Within HSE06, Zn₂HgCdS₄ (Amm2, orthorhombic) is found to have a calculated VBM–CBM gap of 1.97 eV.

Within PBEsol, CrB-type HfAl (Cmcm) is found to have a DOS within ~0.2 eV of E_F of 0.580 states/eV per atom, a mean Fermi speed of 4.726 10⁵ m/s, an arithmetic mean of the Voigt and Reuss shear moduli of 77.20 GPa, a Hill-averaged Young's modulus of 191.8 GPa, a Poisson's ratio (Voigt–Reuss–Hill average) of 0.242 and a polycrystalline longitudinal sound velocity of 4.959 km/s.

Hg3ZnSeSTe2 (Amm2) was studied in r2SCAN+D3(BJ)-ATM, where its enthalpy of formation equals -0.30 eV/atom.

Within r2SCAN, Cs4ZnP2 (R-3m) (-0.8% biaxial strain in the (0001) plane) is found to have a V/N of 42.6 Å^3/atom.

chalcopyrite zinc germanium diphosphide (I4̄2d, tetragonal) (ε_biax = -1.5% in the (001) plane) was studied in PBEsol (remark: without LO-TO splitting), where its ω_max(Γ) equals 394 cm⁻¹. In experiments on unstrained ZnGeP2 (I-42d), the highest zone-centre phonon is 399 cm⁻¹ (optical phonon spectroscopy).

Within MS-B86bl, LaAg4 (I4/mmm) is found to have a V/N of 21.8 Å^3/atom.

Within PBEsol, VWN₂ (P6̄, hexagonal) is found to have a bulk resistivity at room temperature of 12.1 uOhm cm.

Within LDA, TiRuNi2 (P4/mmm) is found to have an enthalpy of formation of -0.40 eV/atom.

Within PBEsol, Co₄Cs₂Se₃S (Amm2, orthorhombic) (remark: without LO-TO splitting) is found to have an ω_max(Γ) of 350 cm⁻¹.

Cd2Hg3S3Se2 (Imm2) (+2.4% biaxial strain in the (001) plane) was studied in r2SCAN, where its lattice parameter a equals 4.359 angstrom, its b lattice parameter equals 4.363 angstrom, its unit-cell edge length c equals 28.79 angstrom, its ρ equals 6.556 g/cm3, its mean nearest-neighbor separation equals 2.592 angstrom and its shortest Hg nearest-neighbour distance equals 2.583 angstrom.

Pt₆MoZn (P4/mmm, tetragonal) was studied in r2SCAN, where its bulk resistivity at room temperature equals 31.2 uOhm cm.

AuPdYMg (F4̄3m, cubic) was studied in SG4, where its calculated VBM–CBM gap equals 0.00 eV.

Within PBEsol+DMFT, GeCrTe₃ (R3̄, rhombohedral) is found to have a long-time d-shell moment in the paramagnet (maximum over sites) of 3.454 μ_B and a largest instantaneous d-shell moment m_inst of 3.650 μ_B.

Within r2SCAN, CdMgSeTe (R3m, rhombohedral) (P = 4 GPa) is found to have a calculated smallest direct gap of 1.669 eV.

Within PBEsol, Sr₄P₂ClBr (P2/m, monoclinic) (remark: without LO-TO splitting) is found to have an ω_max(Γ) of 263 cm⁻¹.

HfScB₄ (Immm, orthorhombic) was studied in PBEsol, where its softest optical mode frequency at q = 0 (negative if unstable) equals 239.6 cm⁻¹, its EPC constant λ equals 0.224 and its electron mean free path λ (300 K) equals 21.13 nm.

Within r2SCAN, SrZn3O4 (Pm-3m) is found to have an enthalpy of formation of -1.59 eV/atom.

Pt₃PdTe₄ (C2/m, monoclinic) was studied in PBEsol, where its polycrystalline longitudinal sound velocity equals 3.677 km/s, its transverse acoustic velocity v_T in polycrystalline form equals 1.312 km/s and its Debye temperature derived from elastic moduli equals 160.1 K.

Al₂Pd₃NiMg₂ (I4mm, tetragonal) was studied in LAK, where its DOS within ~0.4 eV of E_F equals 0.391 states/eV per atom.

Within HSE06, AuV₂Ti₂ (I4/mmm, tetragonal) is found to have a DOS within ~0.2 eV of E_F of 0.682 states/eV per atom.

Within r2SCAN+D3(BJ), SnIn₂ZnN₄ (I4̄, tetragonal) (remark: doubtful: the gap is so narrow that the bands may be crossed or inverted) is found to have a calculated VBM–CBM gap of 0.11 eV.

Within DD-r2SCANH, SnNi₄SiO₈ (F4̄3m, cubic) is found to have a calculated VBM–CBM gap of 3.42 eV.

Within HLE17, CuLaBaO₄ (I4mm, tetragonal) (ε_biax = +2% in the (001) plane) is found to have a DOS within ~0.2 eV of E_F of 0.272 states/eV per atom.

Be₂HgCd₂Te₅ (R3m, rhombohedral) was studied in vdW-DF-cx, where its directional harmonic mean hole mass ⟨1/m_h*⟩⁻¹ equals 0.209 m₀.

NbHfSc₂Ge₂ (P4̄m2, tetragonal) was studied in MACE-MPA-0 (machine-learned potential), where its V/N equals 19.7 Å^3/atom.

Ag₄SiGeTe₆ (Cm, monoclinic) was studied in SCAN+rVV10, where its calculated VBM–CBM gap equals 0.00 eV.

AuCu₂Ir₆Ta₃ (Immm, orthorhombic) was studied in r2SCAN, where its enthalpy of formation equals -0.45 eV/atom.

In4NP2Sb (P3m1) was studied in PET-OMat-S (machine-learned potential) (remark: without LO-TO splitting), where its ω_max(Γ) equals 476 cm⁻¹.

Within AM05, B1 zinc monoxide (uniaxially strained by -0.5% along [001]) is found to have an elastic strain energy of 0.116 meV per atom and a stress along the uniaxial loading direction (positive for tension) of -0.818 GPa.

La3FeBi (R3m) (+2% biaxial strain in the (0001) plane) was studied in HSE12s+SOC, where its DOS within ~0.2 eV of E_F equals 0.670 states/eV per atom, its elastic strain energy equals 7.788 meV per atom and its average in-plane normal stress (+ tensile, − compressive) equals 1.929 GPa.

BaGa3In (I4mm) was studied in PBEsol, where its softest optical mode frequency at q = 0 (negative if unstable) equals 43.60 cm⁻¹.

Hg₄ZnCaSe₄Te₂ (Cm, monoclinic) (P = 4 GPa) was studied in PBEsol (remark: without LO-TO splitting), where its ω_max(Γ) equals 250 cm⁻¹.